Calculated properties

formula & space group & system & functional & remark & result & expt. \\
\hline
La2InGa & Fm-3m & - & r²SCAN & - & mean atomic volume 29.0 Å^3/atom & - \\
Na4Ag2Br3Cl3 & Amm2 & - & PBEsol & - & mean clamped-ion dielectric constant 3.680; polarization-averaged long-wavelength refractive index 1.918 & - \\
Sn2Te & P6_3/mmc & - & r2SCAN+SOC & - & near-Fermi-level density of states (DOS, window half-width ≈ 0.2 eV) 0.427 states/eV per atom & - \\
Nb3Ta4 & P6/mmm & (0001) plane strained biaxially by -2.4% & HSE06 & - & mean atomic volume 17.9 Å^3/atom & - \\
TaTiZnGa & I-4m2 & on the lattice of ZrTiZnGa & HSE06 & - & near-Fermi-level density of states (DOS, window half-width ≈ 0.2 eV) 0.505 states/eV per atom; mean magnitude of the group velocity on the Fermi surface 4.938 10⁵ m/s & - \\
AlCo3V2 & P4/mmm & - & WC & - & computed VBM–CBM gap 0.00 eV & - \\
AgLiTi4 & P4/mmm & - & MACE-MPA-0 (machine-learned potential) & - & E_f 0.04 eV atom⁻¹ & - \\
Sr2ZnSe2F2 & P-4m2 & - & PBEsol & without LO-TO splitting & highest optical phonon frequency at Γ 306 1/cm & - \\
Pt2Ta & Immm & - & r2SCAN-L & - & mean atomic volume 16.1 Å^3/atom & Pt2Ta (Cmcm): volume 15.90 Å³/atom (diffraction) \\
CsI6Nb & R-3m & - & SCAN+rVV10 & - & mean atomic volume 47.5 Å^3/atom & - \\
AgGaSSe & I2_12_12_1 & - & PBEsol & without LO-TO splitting & highest optical phonon frequency at Γ 334 1/cm & - \\
In5PBi2Sb2 & R3m & - & PBEsol & without LO-TO splitting & highest optical phonon frequency at Γ 285 1/cm & - \\
HfS4Sn & P3m1 & - & HSE06+D3 & - & computed VBM–CBM gap 2.06 eV & - \\
BrIOSr2 & Ima2 & (100) plane strained biaxially by +1.5% & r²SCAN & - & distance from Br to its farthest first-shell neighbor 3.239 Å & - \\
MoPt2Ag & P4/mmm & - & PBEsol & without LO-TO splitting & highest optical phonon frequency at Γ 239 1/cm & - \\
RuSi & P4/nmm & - & PBEsol & - & ρλ product along [001] 27.90 10⁻¹⁶ Ω m² & - \\